Within PBEsol+U+D3(BJ)-ATM, ZnIn2Te2Se2 [C2] is found to have an atomic volume of 28.5 Å^3/atom.

CoIrYSi₂ [I4̄m2, no. 119] (lattice fixed to that of CaIrCoSi₂) was studied in LAK, where its electronic density of states near the Fermi level (within about 0.2 eV) equals 0.337 states/eV per atom.

post-perovskite magnesium metagermanate [Cmcm, no. 63] was studied in HSE06+BSE, where its BSE refractive index at 589 nm equals 1.942. When MgGeO3 (phase not stated) is measured, the refractive index is 1.741 (at 589 nm, least principal value).

NiTaSi [F4̄3m, no. 216] ((001)-plane biaxial strain: +2%) was studied in DFT-HSE06, where its electronic density of states near the Fermi level (within about 0.2 eV) equals 0.500 states/eV per atom, its average electron speed at the Fermi level equals 5.129 10⁵ m/s, its E(ε) − E(0) equals 9.727 meV/atom and its average in-plane stress (σ_xx + σ_yy)/2 (tensile > 0) equals 5.512 GPa.

Within DFT-PBEsol, BiAuCsRb [Ama2, no. 40] is found to have a B_0 of 13 GPa.

InRb₃P₂ [Ibam, no. 72] was studied in DFT-PBEsol, where its atomic volume equals 33.7 Å^3/atom.

Within r2SCAN+D4, w-boron nitride (under +3.38% shear between [11̄00] and [112̄0]) is found to have a calculated smallest direct gap of 8.594 eV. Experiment gives BN (hexagonal (layered), P63/mmc) a smallest direct gap of 6.42 eV (film, 300 K, photocurrent excitation spectroscopy).

Within DFT-PBEsol, BaSrAuBi [F-43m] is found to have a heat of formation of -0.85 eV per atom.

Al₂CuTi [P4/mmm, no. 123] was studied in OFR2, where its atomic volume equals 14.3 Å^3/atom.

Within DFT (LDA), Co₄AgTi [F4̄3m, no. 216] is found to have a net magnetization of 0.69 μB/atom.

Li₂KCs₃P₂ [Pm, no. 6] was studied in DD-RSH-CAM, where its calculated bandgap energy equals 2.00 eV.

Within DFT-HSE06, AlNb₂HfC₄ [Pmmm, no. 47] is found to have a calculated bandgap energy of 0.00 eV.

Within MACE-MPA-0 (machine-learned potential), Rh₂RuTa [P4/mmm, no. 123] is found to have a wavenumber of the lowest-lying optical phonon at the Brillouin zone centre (negative if imaginary) of 107.0 cm⁻¹.

Within ωB97X, AZTS [I4̄, no. 82] is found to have a calculated bandgap energy of 6.34 eV.

Mg2ZnCdTe4 [I-4] was studied in DFT-PBEsol, where its atomic volume equals 32.1 Å^3/atom.

Within DFT-r2SCAN, Al₂ZrSi [Cmcm, no. 63] is found to have a calculated bandgap energy of 0.00 eV.

Within DFT-HSE06, CuZnBa₂P₂ [P6̄m2, no. 187] is found to have a heat of formation of -0.81 eV per atom.

Within PET-OMat-S (machine-learned potential), BaCaMo4O8 [Amm2] (remark: doubtful: it relaxed to a cell whose proportions differ from the given one's by over 8%) is found to have a B_0 of 133 GPa.

ordered TiS₁.₅Se₀.₅ [Pm, no. 6] was studied in vdW-DF-cx, where its electronic density of states near the Fermi level (within about 0.2 eV) equals 0.210 states/eV per atom.

Within DFT-HSE06, Cu₃CsSSe [P3m1, no. 156] (remark: without LO-TO splitting) is found to have a maximum zone-center phonon frequency (no LO-TO splitting) of 396 cm⁻¹.

Within DFT-HSE06, AlIn₂Sc₂N₅ [R3m, no. 160] is found to have a calculated smallest direct gap of 3.458 eV.

Within DFT-r2SCAN, beta-YPS ((001)-plane biaxial strain: -1%) is found to have a lattice parameter a of 6.815 angstrom, a cell length b of 8.901 angstrom, a unit-cell edge length c of 4.782 angstrom, a mass per unit volume of 4.042 g cm⁻³, a mean nearest-neighbour distance of 1.737 angstrom and a min. Y–1NN distance of 2.236 angstrom. In the lab, Y2Si2O7 (C2/m) shows a = 6.9, b = 8.98, c = 4.72 Å (on the paper's own axes). In the lab, unstrained Y2Si2O7 (β, C2/m) shows a density of 4.02 g/cm³ (theoretical (X-ray) density).

Al₂GaInO₆ [R3̄, no. 148] (under uniaxial strain of +1% in the [0001] direction) was studied in r2SCAN+D3(BJ), where its E(ε) − E(0) equals 0.905 meV/atom and its axial stress under uniaxial loading (tensile positive) equals 2.777 GPa.

BaLi₄P₂ [R3̄m, no. 166] (lattice fixed to that of Li₄BaAs₂) was studied in GW (G0W0@PBEsol), where its calculated bandgap energy equals 1.50 eV.